formula; space group; case; method; remark; result; experiment
MnZn3; R-3m; -; PBE; not the ground state; "N(E) within ~0.2 eV of EF 0.645 states/eV per atom; average band velocity magnitude at EF 4.146 10⁵ m/s; spin polarization ratio near the Fermi energy -19.25 %; maximum local spin moment 2.839 Bohr magnetons; energy relative to the P63/mmc phase 105.5 meV atom⁻¹"; MnZn3 (α): ordered moment 2.5 μB (for Mn, neutron diffraction)
rock-salt TiN; Fm-3m; +2% biaxial strain in the (001) plane; PET-MAD-S 1.6 (machine-learned potential); -; softest optical mode frequency at q = 0 (negative if unstable) 480.9 1/cm; -
GaInO3; R-3; -2% biaxial strain in the (0001) plane; SevenNet-l3i5+D3(BJ) (machine-learned potential); -; softest optical mode frequency at q = 0 (negative if unstable) 133.2 1/cm; -
HfO8Zr3; P-4m2; +0.8% biaxial strain in the (110) plane; PBEsol; -; ε⊥ (normal to the (110) plane) -0.331 %; -
AlFe2Mn; I4/mmm; -; PBE; -; maximum local spin moment 2.110 Bohr magnetons; -
Zr3SiO8; C2/m; -; mBJ; -; harmonic mean of the directional hole effective masses 3.073 m0; -
CN2NbW2; P3m1; at 2 GPa; LAK; -; N(E) within ~0.4 eV of EF 0.498 states/eV per atom; -
TiSe2; -; sheet, +1.5% biaxial strain in its plane; PBEsol; -; softest optical mode frequency at q = 0 (negative if unstable) 127.4 1/cm; -
GeSn3O4; P4mm; -; rVV10; -; formation energy per atom -1.38 eV per atom; -
As2B3GaN2; Pmm2; at 2 GPa; rev-vdW-DF2; -; "longest Ga bond length in the first coordination shell 1.809 Å; volume strain εV -4.670 %"; -
NbO4Ti; P4/mmm; -; PBEsol; -; "N(E) within ~0.2 eV of EF 0.617 states/eV per atom; spin polarization ratio near the Fermi energy 91.58 %; maximum local spin moment 0.376 Bohr magnetons"; -
P2PbSi; R3m; -1.6% biaxial strain in the (0001) plane; PBE+D3(BJ); -; "energy relative to the unstrained structure 4.242 meV atom⁻¹; half-trace of the in-plane stress tensor (compression negative) -1.679 GPa"; -
MgGeN2 (magnesium germanium nitride); P3m1; -; mBJ; -; theoretical band gap 1.21 eV; MgGeN2 (Pna21): band gap 4.28 eV (film, optical transmittance)
SnSi3; Fmm2; +1% uniaxial strain along [001]; LDA; -; "energy relative to the unstrained structure 0.690 meV atom⁻¹; uniaxial stress σ (positive in tension) 0.905 GPa"; -
NiPt; Pm-3m; -; PBEsol; -; "mass density 16.54 g/cm³; average nearest-neighbor distance ⟨dNN⟩ 2.548 Å; lattice parameter a 2.943 Å; average of the 8 shortest interatomic distances from the Pt site 2.548 Å"; -
Be3HgMgS5; R3m; -; PET-OMat-S (machine-learned potential); -; formation energy per atom -0.82 eV per atom; -